formula & symmetry & system & functional & remark & result & measured \\
\hline
La8IrPt5 & I-4 & - & MS-B86bl & doubtful: it includes the strain energy of another functional's geometry & energy of formation -0.94 eV per atom & - \\
Sc4CSn2 & I4/mmm & (001) surface, 7.4 Å film & HSE06 & - & electron affinity 3.34 eV & - \\
tetragonal CuEuOSe & P4/nmm & - & r2SCAN & - & density of states within about 0.2 eV of the Fermi level 0.806 states/eV per atom; spin polarisation near the Fermi level 70.06 %; largest spin moment on one atom 6.230 μB & - \\
rhombohedral Au$_3$Na$_2$KP$_2$ & R$\bar{3}$m & - & r²SCANh & - & calculated widest gap near the Fermi level 1.009 eV; calculated gap between filled and empty levels 1.009 eV & - \\
triclinic Ga$_3$Al$_5$Ge$_4$O$_{20}$ & P1 & - & MACE-MPA-0 (machine-learned potential) & - & energy of formation -2.40 eV per atom & - \\
monoclinic MoOCl$_3$ (molybdenum oxytrichloride) & P2$_1$/c & - & HSE06 & - & calculated widest gap near the Fermi level 2.588 eV; calculated gap between filled and empty levels 2.588 eV; largest spin moment on one atom 0.469 μB & - \\
cubic barium stannate & - & arsenic dopant on a tin site, 1 in 7 & HSE06 & - & calculated widest gap near the Fermi level 1.375 eV; calculated gap between filled and empty levels 0.000 eV & undoped BaSnO3 (cubic perovskite, Pm-3m): band gap = 2.95 eV (single crystal, optical transmission) \\
Ba2Rh2Zn & R-3m & - & MACE-MPA-0 (machine-learned potential) & - & elastic constant C44 1.83 GPa; Poisson's ratio (Hill average) 0.298 & - \\
hexagonal Fe$_3$UB$_2$ & P6/mmm & neutral boron vacancy, 36-atom cell, from the pure elements & r2SCAN & doubtful: it includes the strain energy of another functional's geometry & defect formation energy 2.69 eV & - \\
(110) orthorhombic Pt$_3$RhV$_2$ surface & Pmm2 & 8.7 Å film & WC & - & work function 5.00 eV & - \\
orthorhombic AuLa$_2$ & Pnma & silver dopant on a gold site, 1 in 8 & SOGGA11 & doubtful: it includes the strain energy of another functional's geometry & substitution energy 1.06 eV & - \\
TaCo2Al5 & I4/mmm & - & PBEsol+SOC & - & calculated band gap 0.00 eV & - \\
cubic Al$_2$CoRh & Fm$\bar{3}$m & - & HISS & - & density of states within about 0.4 eV of the Fermi level 0.197 states/eV per atom & - \\
rhombohedral Ta$_3$CSe$_3$ & R$\bar{3}$ & - & LDA & - & calculated band gap 0.00 eV & - \\
monoclinic Si$_3$Ge$_2$Sn & Pm & - & r2SCAN & - & calculated widest gap near the Fermi level 0.284 eV; calculated gap between filled and empty levels 0.284 eV & - \\
trigonal RaAs$_2$O$_6$ & P$\bar{3}$1m & - & HSE06 & - & calculated band gap 5.23 eV & - \\
monoclinic Al$_3$Co$_3$VNb$_2$Li$_3$ & Cc & - & PET-OMat-S (machine-learned potential) & - & volume 13.2 Å³ per atom & - \\
orthorhombic CdCu$_2$SiTe$_4$ & Pmn2$_1$ & - & SevenNet-l3i5+D3(BJ) (machine-learned potential) & - & energy of formation -0.11 eV per atom & - \\
Ba2MgF6 & P-3m1 & (10-10) surface, 19.9 Å film & r²SCAN+SOC & doubtful: it includes the strain energy of another functional's geometry & surface energy 0.71 J/m² & - \\
(10$\bar{1}$0) hexagonal Al$_3$Ni$_2$CoZr$_3$ surface & P$\bar{6}$2m & 5.9 Å film & HSE12 & - & calculated band gap 0.00 eV & - \\
trigonal ordered Cs$_{1.5}$Rb$_{1.5}$Bi & P3m1 & - & r2SCAN & - & shear modulus (Hill average) 4.72 GPa; Young's modulus (Hill average) 12.13 GPa; elastic constant C11 17.41 GPa; elastic constant C12 7.88 GPa; elastic constant C13 3.63 GPa & - \\
SrCaAuAl & Amm2 & - & r2SCAN & - & lattice constant a 4.537 Å; lattice constant b 4.445 Å; lattice constant c 11.62 Å; density 4.985 g/cm³; mean distance to the nearest neighbour 2.903 Å; shortest distance between two atoms 2.598 Å & - \\
orthorhombic NiMg$_2$S$_4$ & Cmmm & - & HSE06 & - & calculated band gap 0.75 eV & - \\
GdZn2Al2 & Fmmm & - & HSE06 & - & volume 18.8 Å³ per atom & - \\
Y5Ge3 & P63/mcm & - & mTASK & - & density of states within about 0.4 eV of the Fermi level 0.387 states/eV per atom & - \\
rhombohedral Sc$_8$C$_3$NS$_3$ & R$\bar{3}$m & indium dopant on a scandium site (6-fold site), 1 in 16 & PET-OMat-S (machine-learned potential) & - & substitution energy 3.93 eV & - \\
NiZnAs & F-43m & neutral As-on-Ni antisite, 24-atom cell, from the pure elements & MACE-MPA-0 (machine-learned potential) & - & defect formation energy 1.59 eV & - \\
cubic SnAlV$_6$ & Pm$\bar{3}$ & neutral aluminum vacancy, 32-atom cell & TASK & - & density of states within about 0.4 eV of the Fermi level 1.135 states/eV per atom & - \\
MgBi2O6 & P42/mnm & Re substituting for Bi, 1 in 8 & M06-SX & doubtful & net spin moment of the cell 0.250 μB; largest spin moment on one atom 0.096 μB & - \\
tetragonal AlNiS$_2$ & I$\bar{4}$2d & - & PBEsol & - & energy of formation -0.74 eV per atom & - \\
monoclinic Ba$_6$S$_5$Te & C2/m & - & r²SCAN+D3(BJ) & - & calculated widest gap near the Fermi level 2.299 eV; calculated gap between filled and empty levels 2.299 eV & - \\
(001) tetragonal Cr$_2$As surface & P4/nmm & 12.4 Å film & r2SCAN & - & work function 3.58 eV & - \\